LuHBr2 (R3m) was studied in hybrid DFT (HSE06), where its theoretical least direct gap equals 4.71 eV.
Within DFT (r2SCAN), Mo2CrB2 (P4/mbm) is found to have a formation energy of -0.4 eV/atom.
BCl3 (P63/m) was studied in optB86b-vdW, where its formation energy equals -1.1 eV/atom.
Measurements on ZrPt3 (P63/mmc) find a formation enthalpy of -552 kJ/mol, or -1.43 eV/atom (298 K). Cu3Au-type ZrPt3 was studied in the RPA on formation and cohesion (on PBEsol's orbitals) (remark: from hcp Zr), where its formation energy by the RPA equals -1.09 eV per atom.
ReCoOs2Ir4 (P4/nmm) was studied in DFT (r2SCAN), where its shear modulus equals 216 GPa and its Young's modulus equals 539 GPa.
Within r2SCAN+U, RbNiZrF7 (Amm2) is found to have a magnetic moment of 0.0 μB/atom.
MgFe3O6 (R3) was studied in DFT (r2SCAN), where its volume equals 10 Å³/atom.
Within rev-vdW-DF2, BaGeBr6 (R-3) is found to have a volume of 30 Å³/atom.
SrReO3 (Imma) was studied in DFT (r2SCAN), where its volume equals 12 Å³/atom.
Rb2MoBr6 (I4/mmm) was studied in DFT (r2SCAN), where its volume equals 33 Å³/atom.
Within DFT (r2SCAN), Zr4AlAs (I4mm) is found to have a density of 6.36 g/cm³, an energy above competing phases of 77 meV/atom, a cohesive energy of 5.54 eV/atom and a states at Fermi level of 0.54 per eV per atom.
BiTeI (P42/mmc) was studied in r2SCAN+rVV10, where its volume equals 39 Å³/atom.
Ni9Ga (P-1) was studied in DFT-PBE, where its shear modulus equals 83 GPa and its Young's modulus equals 218 GPa.
Within r2SCAN+rVV10, K2Na2TeO5 (C2) is found to have a formation energy of -1.7 eV/atom.
Ta3GeC (I4/mcm) was studied in DFT-PBE, where its density equals 13.53 g/cm³, its energy above competing phases equals 264 meV/atom, its cohesive energy equals 7.44 eV/atom and its states at Fermi level equals 0.69 per eV per atom.
K2NiF5 (Cmmm) was studied in r2SCAN+U, where its volume equals 15 Å³/atom.
NaScTi2O6 (P21/m) was studied in DFT (r2SCAN), where its formation energy equals -3.3 eV/atom.
Pb7Th3Si6O25 (P3) was studied in DD-r2SCANH with spin-orbit coupling, where its excess of the least direct gap over the band gap by DD-r2SCANH equals 0.17 eV.
Within DFT (r2SCAN), Cs3NaPb4 (Cmcm) is found to have a formation energy of -0.4 eV/atom.
Within r2SCAN+U, Fe4F13 (Cm) is found to have a volume of 13 Å³/atom.
Ba2MgCl6 (Fm-3m) was studied in r2SCAN0, where its volume equals 25 Å³/atom.
CaPoF6 (Fm-3m) was studied in hybrid DFT (HSE06), where its theoretical band gap equals 6.8 eV.
Within DFT-PBE, ZrTi2B2O (Cmmm) is found to have a formation energy of -1.5 eV/atom.
Within r2SCAN+rVV10, Rb2CrBr4 (Cmce) is found to have a density of 3.89 g/cm³, an energy above competing phases of -9 meV/atom and a cohesive energy of 3.21 eV/atom.
LiMgFeF6 (P312) was studied in r2SCAN+U, where its density equals 3.58 g/cm³.
As measured, NiPtF6 (R-3) has a volume of 12.00 Å³/atom (diffraction). NiPtF6 (P-31c) was studied in DFT-PBE, where its volume equals 12 Å³/atom.
Within hybrid DFT (HSE06), SiH3Br (Cmc21) is found to have a theoretical least direct gap of 6.08 eV.
Within DFT (r2SCAN), Sr2RuCu3As4 (C222) is found to have a theoretical band gap of 0.0 eV.
Within DFT (r2SCAN), RuI2F2 (Cmmm) is found to have a largest atomic moment of 1.11 μB, a magnetisation of 0.00 T and a lead of parallel spins over the best other order of -27 meV per magnetic atom.
Within r2SCAN+U, KNiCoF6 (P4/nmm) is found to have a theoretical band gap of 1.1 eV.
ScPt2Ge (Cmcm) was studied in DFT (r2SCAN), where its formation energy equals -1.0 eV/atom.
Within derived from the filling of voids (a learned potential's choice of filling), MgFeF6 (P-1) (element: Li) is found to have a capacity on filling it with Li of 133 mAh/g.